ScGa2BN4 (R3m), on the lattice of ScAl2BN4; hybrid DFT (HSE06); mean electron effective mass 0.30 electron masses
La2Cu2Se5 (P42/m); hybrid DFT (HSE06); density of states within about 0.4 eV of the Fermi level 0.259 states/eV per atom
CdAg2GeS3Te (Pm); DFT (r2SCAN); formation energy -0.36 eV per atom
C7H6Cl4N2O2 (Cc), under 8 GPa; DSH; calculated smallest direct gap 5.013 eV
Sn4Au2Ni (R-3m), using the PdAu2Sn4 cell parameters; DFT (LDA); calculated band gap 0.00 eV
Ni4Au5Pd (Cmmm); HSEsol; calculated band gap 0.00 eV
CoLa2Ba (R-3m); DFT-PBEsol; elastic Debye temperature 127.3 K
CaMgPH (R-3m); DD-PBE0; calculated band gap 2.08 eV
MnNaKCl6 (P312); hybrid DFT (HSE06); calculated band gap 2.43 eV
SrTeSe2 (P4mm); hybrid DFT (HSE06) (remark: doubtful: the k-mesh, or the interpolation on it, may be too coarse); density of states within about 0.2 eV of the Fermi level 0.077 states/eV per atom
B2 RuTi; r2SCAN-L; volume 14.6 Å³ per atom [experiment: volume = 14.47 Å³/atom (diffraction)]
MnHf2 (I4/mmm); AM05; density of states within about 0.2 eV of the Fermi level 1.454 states/eV per atom; mean Fermi velocity 2.484 10⁵ m/s
C28H32HgO9 (C2); HSE06+D3; volume 9.3 Å³ per atom
ZnCu6O8 (Fm-3m), -1.5% axial strain along [111] at fixed cross-section; DFT-PBEsol; density of states within about 0.4 eV of the Fermi level 0.467 states/eV per atom; energy relative to the unstrained cell 1.890 meV/atom; uniaxial stress, positive in tension -2.965 GPa
La3Ru2Zn4 (C2/m); DFT-PBEsol; calculated band gap 0.00 eV
Ta2TiSiC4 (P3m1), +1% biaxial strain in the (10-10) plane; N12; volume 12.5 Å³ per atom